Computed values

SrN6 (Fddd) by r2SCAN → polycrystalline shear modulus in the Voigt-Reuss-Hill approximation 19.03 GPa, modulus of elasticity (Hill average) 49.74 GPa, ν_VRH 0.307, speed of sound (longitudinal, polycrystalline) 4.999 km/s, v_t (polycrystal) 2.638 km/s
TiCoGe (P-62m) by TM → D(E) averaged from about 0.2 eV below to about 0.2 eV above E_F 0.696 states/eV per atom, degree of spin polarisation around E_F 16.93 %, largest local spin magnetic moment μ_spin 0.312 μB
chalcopyrite-type zinc tin antimonide, (110)-plane biaxial strain: -3%, cell clamped out of plane by HSEsol+SOC → calculated lowest direct bandgap 0.557 eV, strain-induced change in total energy 22.97 meV atom⁻¹, average in-plane stress (σ_xx + σ_yy)/2 (tensile > 0) -4.261 GPa; vs expt.: unstrained ZnSnSb2 (I-42d): band gap = 0.4 eV
FePdSb (P4/nmm) by HSE06 → D(E) averaged from about 0.2 eV below to about 0.2 eV above E_F 0.390 states/eV per atom, degree of spin polarisation around E_F -26.52 %, largest local spin magnetic moment μ_spin 3.349 μB
CuFeBi (P4/nmm), [001] axis strained uniaxially by -0.8% by r2SCAN → V/N 17.5 Å3/atom
HfNb2N (P4/nmm) by r2SCAN-L → formation enthalpy -0.89 eV per atom
Ca2NiO3Br (P4/nmm) by r2SCAN → net spin moment 0.14 μB/atom
Sn2MnTe4 (R-3m), at the lattice parameters of Ge2MnTe4 by v2-sregTM → D(E) averaged from about 0.2 eV below to about 0.2 eV above E_F 0.392 states/eV per atom, degree of spin polarisation around E_F 42.94 %, largest local spin magnetic moment μ_spin 3.773 μB
NbIrSi (P-62m) by OFR2 → D(E) averaged from about 0.2 eV below to about 0.2 eV above E_F 0.773 states/eV per atom
TiVN2 (R-3m) by r2SCAN → D(E) averaged from about 0.2 eV below to about 0.2 eV above E_F 0.531 states/eV per atom, mean Fermi velocity ⟨v_F⟩ 4.718 10⁵ m/s
Ni3HgAlGa (Pmmm), (001)-plane biaxial strain: +0.5% by MACE-MPA-0 (machine-learned potential) → strain-induced change in total energy 0.256 meV atom⁻¹, average in-plane stress (σ_xx + σ_yy)/2 (tensile > 0) 0.602 GPa
Cu2HgSnSTe3 (Cm), +3% uniaxial strain along [010], other dimensions held by PET-OMAD-S (machine-learned potential) → strain-induced change in total energy 6.142 meV atom⁻¹, uniaxial stress (tension positive) 2.372 GPa